First-principles data

Compound; Symmetry; System; Functional; Remark; Result; experiment
AlB5P6; No. 38; -; PBE+D3(BJ); -; volume 16.3 Å³/atom; -
GeCSi6; No. 6; -; revPBE; -; density of states within about 0.2 eV of the Fermi level 0.078 states/eV per atom; -
Fe2CoPt2Ni3; No. 25; -; DFT (PBEsol); -; "density of states within about 0.2 eV of the Fermi level 0.619 states/eV per atom; spin polarisation near the Fermi level -44.03 %; largest spin moment on one atom 2.962 μB"; -
Li2Ag2Sn2Sb3As; Fmm2; -; DFT (PBEsol); -; calculated band gap 0.00 eV; -
manganite (HMnO2); -; -; DFT (PBEsol); not the ground state; shortest distance from Mn to another atom 1.917 Å; -
ZrGeSiO6; No. 3; -; DFT (PBEsol); doubtful; hole mass (harmonic mean over directions) 2.598 m_e; -
beta-TaRu; -; -; revPBE; -; "density of states within about 0.2 eV of the Fermi level 1.567 states/eV per atom; mean Fermi velocity 3.155 10⁵ m/s"; -
Hf2PtNiSn2; No. 160; (0001) biaxial strain, ε = +1.5%; DFT (PBEsol); -; strain normal to the (0001) plane -1.069 %; -
Hf2SnPtS8; P2/m; -2.4% uniaxial strain along [100]; PET-OMAD-S+D3(BJ) (machine-learned potential); -; volume 19.4 Å³/atom; -
ordered In0.75Al0.25P0.25As0.75; No. 156; -; DFT (PBEsol); doubtful: the gap is so narrow that the bands may be inverted; hole mass (harmonic mean over directions) 0.065 m_e; -
elemental silicon; No. 206; (001) biaxial strain, ε = +1%; PET-OMAD-S (machine-learned potential); -; volume 18.2 Å³/atom; unstrained Si (Ia-3): volume 18.26 Å³/atom (diffraction)
TiNbRu4Al2; No. 25; -; r2SCAN+rVV10; doubtful: it includes the strain energy of another functional's geometry; formation energy -0.44 eV/atom; -